barium calcium germanide (BaCaGe) (space group Pnma) / r²SCAN+rVV10 / E_f: -0.7 eV per atom
LaNi4Rh (space group Cmmm) / r²SCAN / modulus of rigidity: 64 GPa / elastic modulus (E): 167 GPa
MoAl31Sb8As24 (space group Cm) / HSEsol / mass per unit volume: 3.98 g/cm³ / energy above the lowest-energy combination of other phases: 76 meV per atom
titanium zinc boride (Ti2ZnB2) (space group Cmmm) / GGA-PBEsol / E_f: -0.8 eV per atom
palladium phosphide (Pd15P2) (space group R-3) / r²SCAN+rVV10 / mean atomic volume: 15 Å^3/atom; vs lab value: volume 14.65 Å³/atom (diffraction)
Ti3SbH (space group Pm-3m) / GGA-PBEsol / mass per unit volume: 6.39 g/cm³ / energy above the lowest-energy combination of other phases: -14 meV per atom / total density of states (TDOS) at E_F: 1.04 per eV per atom
titanium niobium boride (TiNbB2) (space group Amm2), (111) surface plane / r²SCAN+rVV10 / specific surface energy: 3.3 J/m²
calcium platinum nitride (Ca3PtN) (space group Pnma), V_N^{0} center / r²SCAN / vacancy-induced Δμ_tot: 0.00 μB
P2-NaCoO2 / HSE / calculated energy band gap: 4.0 eV
quaternary Heusler MnCoNiSn (space group F-43m), (110) surface plane / RPBE / energy of oxygen adsorption with the revised Perdew–Burke–Ernzerhof (RPBE) functional: -0.083 eV
magnesium iridium aluminum boride (Mg2Ir5AlB2) (space group P4/mbm), (210) surface plane / r²SCAN / specific surface energy: 2.3 J/m²
zinc molybdenum oxide (ZnMoO4) (space group P-1) / DD-r²SCANH with spin-orbit coupling / offset of the lowest direct gap above the band gap computed with DD-r²SCANH: 0.07 eV
stannite-type Cu2HgSiTe4 / r²SCAN / r2SCAN high-frequency relative permittivity: 13.61
calcium zirconium phosphide (CaZrP2) (space group I41/amd) / HSE / calculated energy band gap: 0.0 eV
Li2Ga7 (space group Cm) / r²SCAN / magnetic moment: 0.0 Bohr magnetons per atom
calcium cobalt osmium silicide (Ca2CoOsSi2) (space group P-4m2) / r²SCAN / modulus of rigidity: 51 GPa / elastic modulus (E): 124 GPa